Simulation summary

Task: estimate the GGA-PBEsol result for tetragonal CoGe2OsY [I-4m2, No. 119].
Answer: mean density of states in a window of roughly ±0.2 eV centred on EF 0.462 states/eV per atom

Task: estimate the LAK result for rhombohedral SSnTe [R-3m, No. 166].
Answer: mean density of states in a window of roughly ±0.2 eV centred on EF 0.209 states/eV per atom

Q: What does HSE06 hybrid DFT give for MnV [Pm-3m]?
A: The mean density of states in a window of roughly ±0.2 eV centred on EF is 0.166 states/eV per atom and the average band velocity magnitude at EF is 8.058 10⁵ m/s.

Q: What does BEEF-vdW give for Ti2ZnN [Cmcm]?
A: The mean density of states in a window of roughly ±0.2 eV centred on EF is 0.590 states/eV per atom.

Q: What does GGA-PBEsol give for tetragonal AsOS [I4/mmm, No. 139]?
A: The mean density of states in a window of roughly ±0.2 eV centred on EF is 0.097 states/eV per atom.

Q: What does r2SCAN+SOC give for tetragonal W2Zr3 [I4/mmm, No. 139] (uniaxially strained by +1.6% along [001], zero transverse strain)?
A: The mean density of states in a window of roughly ±0.2 eV centred on EF is 1.422 states/eV per atom, the strain-induced change in total energy is 2.130 meV atom⁻¹ and the uniaxial stress (tension positive) is 2.090 GPa.

Q: What does HSE06 hybrid DFT give for tetragonal C2Ge2Si3Ta [P-4m2, No. 115]?
A: The mean density of states in a window of roughly ±0.2 eV centred on EF is 0.292 states/eV per atom.

Task: estimate the GGA-PBEsol result for monoclinic Hf2Se3 [C2/m, No. 12].
Answer: mean density of states in a window of roughly ±0.2 eV centred on EF 0.416 states/eV per atom, G_Hill 46.37 GPa, Young's modulus E in the Hill approximation 115.6 GPa, Hill-averaged Poisson ratio 0.246, speed of sound (longitudinal, polycrystalline) 3.884 km/s and polycrystalline transverse sound velocity 2.254 km/s

Q: What does AM05 give for orthorhombic Sb3SeY4 [Pmm2, No. 25]?
A: The mean density of states in a window of roughly ±0.2 eV centred on EF is 0.356 states/eV per atom.

Q: What does GGA-PBEsol give for orthorhombic Ca2In [Cmcm, No. 63] (at a pressure of 3 GPa)?
A: The mean density of states in a window of roughly ±0.2 eV centred on EF is 0.740 states/eV per atom.

Q: What does r2SCAN meta-GGA give for hexagonal Mn3Sn [P63/mmc, No. 194]?
A: The mean density of states in a window of roughly ±0.2 eV centred on EF is 0.793 states/eV per atom, the spin polarisation near the Fermi level is -53.65 % and the largest on-site spin moment is 3.830 μB.
Measurements on it find an ordered moment of 3 μB (for Mn, by neutron diffraction).

Task: estimate the r2SCAN meta-GGA result for rhombohedral Ag4MgSn2Sr [R-3m, No. 166].
Answer: mean density of states in a window of roughly ±0.2 eV centred on EF 0.269 states/eV per atom